Simulation summary

DFT-r2SCAN run on tetragonal CuInSiS4 [I-4], neutral Cu vacancy, at the Cu-rich extreme finished: energy of formation = 1.24 eV
HSE06, as a correction to r²SCAN run on trigonal Cd4Ta2O9 (0001) surface [P-3c1] finished: HSE06 electron affinity = 2.52 eV, IP (HSE06, most stable facet) = 6.39 eV
DFT-r2SCAN run on cubic Hf6Al2N [Fm-3m] finished: net magnetic moment μ = 0.00 Bohr magnetons per atom
DFT-r2SCAN run on hexagonal DyCu4Be [P-6m2] (remark: 4f moments left out) finished: net magnetic moment μ = 0.00 Bohr magnetons per atom
RPBE run on hexagonal BaAuAs (10-12) surface [P63/mmc] finished: RPBE-calculated nitrogen adsorption energy ΔE_N* = 1.14 eV
DFT-r2SCAN run on orthorhombic YNiIn2 [Cmcm] finished: V/N = 20.6 A^3/atom; vs measured: volume = 20.52 Å³/atom (diffraction)
r²SCAN, of the electrons alone, at long wavelengths run on Ba6La2Al4O15 [Cc] finished: birefringence = 0.010, refractive index = 1.937
r²SCAN+rVV10 run on orthorhombic Ba2Ga3Ge (1 1 1) surface [Fmmm] finished: surface energy σ = 0.80 J m-2
r²SCAN+rVV10 run on Bi2InTe4 [R-3m] finished: V/N = 33.4 A^3/atom
r²SCAN+rVV10 run on TiAsH [P-6m2] finished: compression modulus = 145 GPa
r²SCAN+rVV10 run on tetragonal ScZr2Sb [I-4] finished: weighted surface energy of the Wulff shape = 1.538 J m-2, percentage area of the main crystallographic form in the equilibrium habit = 30 %, equilibrium morphology flatness = 1, Wulff shape elongation = 1.06, sphericity of the equilibrium crystal shape = 0.96, formation energy of a 5-nanometer particle = -0.347 eV/atom
DFT-HSE06 run on La7YAl8O24 [Pm-3m] finished: theoretical band-gap energy = 4.81 eV
DFT-HSE06 run on monoclinic Ga2AlAsTe3 [Cc] finished: theoretical band-gap energy = 1.41 eV
DFT-r2SCAN run on tetragonal Hf5N4 [I4/m] finished: net magnetic moment μ = 0.00 Bohr magnetons per atom
r²SCAN+rVV10 run on tetragonal Hf2Ge [I4/mcm] finished: V/N = 19.0 A^3/atom
a hybrid's calculation of manganese's light (HSE06 ΔSCF on r²SCAN+U's structure, scaled to measurement) run on rhombohedral ZnBeS2 [R3m] finished: emission energy E_em of Mn²⁺ = 1.954 eV
HSE06+D3 run on ZnGeC8O8N12H20Cl4 [P-1] finished: theoretical band-gap energy = 5.23 eV
r²SCAN+rVV10 run on monoclinic Hf6RuMo11O48 [Cm] (remark: the magnetic order is undecided) finished: net magnetic moment μ = 0.03 Bohr magnetons per atom
r²SCAN+rVV10 run on Sn2Te5 [C2/m], (10-1) surface finished: surface energy σ = 0.27 J m-2
DFT-r2SCAN run on Th31Hf [Pm-3m] finished: formation energy per atom = 0.02 eV/atom
r²SCAN+U run on triclinic Ba8ScCr7F40 [P1] finished: formation energy per atom = -3.69 eV/atom
DFT-r2SCAN run on Co2P2O7 [C2/m] finished: net magnetic moment μ = 0.00 Bohr magnetons per atom
DFT-r2SCAN run on cubic LiPdIn2 [Fm-3m] finished: compression modulus = 80 GPa
DFT-r2SCAN run on hexagonal CoGa2Al6 [P-62m] finished: net magnetic moment μ = 0.00 Bohr magnetons per atom
DFT-r2SCAN run on monoclinic LiSrGaN2 [P21/c] finished: calculated density = 4.88 g/cc, E_hull (compound itself excluded from the hull) = 11 meV/atom, atomisation energy per atom = 3.90 eV/atom; vs measured: LiSrGaN2 (monoclinic): density = 4.914 g/cm³ (173 K, calculated from X-ray cell)
DFT-r2SCAN run on cubic perovskite barium stannate finished: self-trapped hole level depth = 0.96 eV, STH binding energy = 0.223 eV
DFT-r2SCAN run on tetragonal YbCu4Ga8 [I4/mmm] finished: net magnetic moment μ = 0.00 Bohr magnetons per atom
the study of a defect (r²SCAN, against HSE06's band edges, with one trapped carrier's self-interaction removed) run on orthorhombic Ra2SiS4 [Pnma], K-on-Ra substitution finished: defect formation energy E_f (E_F at midgap, most favorable chemical potentials) = -0.70 eV
r²SCAN+rVV10 run on monoclinic Rb2Bi4Se7 [P21/m] finished: compression modulus = 32 GPa
r²SCAN+rVV10 run on Sr2NdRuO6 [C2/m] (remark: 4f moments left out) finished: site magnetic moment (max.) = 1.61 μB, magnetisation μ_0M = 0.00 T, energy change from FM to the most stable non-FM ordering = -33 meV per magnetic atom
DFT-r2SCAN run on orthorhombic LaHo2Si4 [Immm] finished: calculated density = 6.48 g/cc, E_hull (compound itself excluded from the hull) = -13 meV/atom, density of states at the Fermi level = 0.35 per eV per atom
DFT-r2SCAN run on rhombohedral Sc4ZrN4 [R-3m] finished: Wulff shape elongation = 1, equilibrium morphology flatness = 1.093, percentage area of the main crystallographic form in the equilibrium habit = 83 %, weighted surface energy of the Wulff shape = 1.41 J m-2, formation energy of a 5-nanometer particle = -1.734 eV/atom, sphericity of the equilibrium crystal shape = 0.84